Calculated properties

* HgBr2 (mercuric bromide) (R-3m): HSE06 hybrid DFT theoretical E_g (direct) 3.57 eV [observed: HgBr2 (Cmc21): band gap 3.6 eV (diffuse reflectance)]
* RbTlH2S2 (I4/m): HSE06 hybrid DFT theoretical E_g (direct) 2.94 eV, calculated density 4.36 g/cm³, energy above the convex hull of competing phases 31 meV per atom
* 2H-SnS2 (P-3m1): HSE06+D3 theoretical E_g (direct) 2.84 eV, theoretical band gap with SOC 2.19 eV, calculated density 4.65 g/cm³, energy above the convex hull of competing phases -82 meV per atom [observed: smallest direct gap 2.88 eV (CdI2 type, single crystal, forbidden direct transitions, optical absorption), band gap 2.21 eV (CdI2 type, single crystal, 300 K, indirect, allowed transitions, optical absorption), density 4.6 g/cm³ (specific gravity relative to water)]
* TlInI2 (Amm2): HSE06 hybrid DFT theoretical E_g (direct) 1.97 eV
* PtGeO4 (P2/m): HSE06 hybrid DFT theoretical E_g (direct) 1.41 eV
* MgTa2O3N2 (C2/m): HSE06 hybrid DFT theoretical E_g (direct) 2.80 eV
* AuAlSe2 (Ibam): HSE06 hybrid DFT theoretical E_g (direct) 2.22 eV
* Hg2SeCl2 (I-4m2): r2SCAN+rVV10 theoretical E_g (direct) 0.62 eV
* BiCl3 (bismuth chloride) (Pnma): HSE06 hybrid DFT theoretical E_g (direct) 4.46 eV
* RbSeO2F (Cm): r2SCAN meta-GGA theoretical E_g (direct) 3.00 eV
* Ba3In2I8 (C2): r2SCAN+rVV10 theoretical E_g (direct) 2.96 eV
* NaAsF6 (sodium hexafluoroarsenate) (R3): r2SCAN meta-GGA theoretical E_g (direct) 6.59 eV
* Th2N2Te (I4/mmm): HSE06 hybrid DFT theoretical E_g (direct) 2.34 eV
* NaSnP (P63mc): HSE06 hybrid DFT theoretical E_g (direct) 1.80 eV
* K6Cu2SnAs4 (I222): r2SCAN meta-GGA theoretical E_g (direct) 0.81 eV
* KSc2F7 (Cmmm): HSE06 hybrid DFT theoretical E_g (direct) 8.31 eV, calculated density 3.08 g/cm³, energy above the convex hull of competing phases 4 meV per atom
* RbCaSb (P4/nmm): HSE06 hybrid DFT theoretical E_g (direct) 2.39 eV
* K6PdTe2 (P-62m): r2SCAN meta-GGA theoretical E_g (direct) 1.86 eV
* ordered Ta0.5Nb0.5SeBr (Pmn21): HSE06 hybrid DFT theoretical E_g (direct) 1.17 eV
* TlTaBr5Cl3 (P1): HSE06 hybrid DFT theoretical E_g (direct) 2.81 eV, theoretical band gap with SOC 2.62 eV
* BaHf(BO3)2 (R-3): HSE06 hybrid DFT theoretical E_g (direct) 6.59 eV
* CsInH4 (I-42m): r2SCAN+rVV10 theoretical E_g (direct) 5.11 eV
* BaYCuS3 (Cmcm): HSE06 hybrid DFT theoretical E_g (direct) 2.37 eV
* Na5Li4Ta3S12 (Pmn21): r2SCAN meta-GGA theoretical E_g (direct) 3.26 eV
* Ag2CO3 (silver carbonate) (P21/m): HSE06 hybrid DFT theoretical E_g (direct) 2.67 eV
* CaFeAsH (P4/nmm): HSE06 hybrid DFT theoretical E_g (direct) 1.19 eV
* Cs2LiAlCl6 (Fm-3m): HSE06 hybrid DFT theoretical E_g (direct) 5.39 eV
* CdSb2Po2I4 (P3m1): HSE06+D3 theoretical E_g (direct) 0.91 eV, calculated density 6.82 g/cm³, energy above the convex hull of competing phases 14 meV per atom
* ThIrSb (F-43m): HSE06 hybrid DFT theoretical E_g (direct) 1.07 eV
* NaSbS2 (sodium antimony disulfide) (R-3m): HSE06 hybrid DFT theoretical E_g (direct) 1.76 eV, theoretical band gap with SOC 1.46 eV [observed: NaSbS2 (alloy, Fm-3m): smallest direct gap 2.0 eV (film, optical absorption); NaSbS2 (monoclinic, C2/c): band gap 1.73 eV (powder, 300 K, UV-Vis diffuse reflectance)]
* La2(CN2)NCl (Cmmm): HSE06 hybrid DFT theoretical E_g (direct) 3.42 eV
* Bi2Po2Se (R-3m): r2SCAN+D4 theoretical E_g (direct) 0.20 eV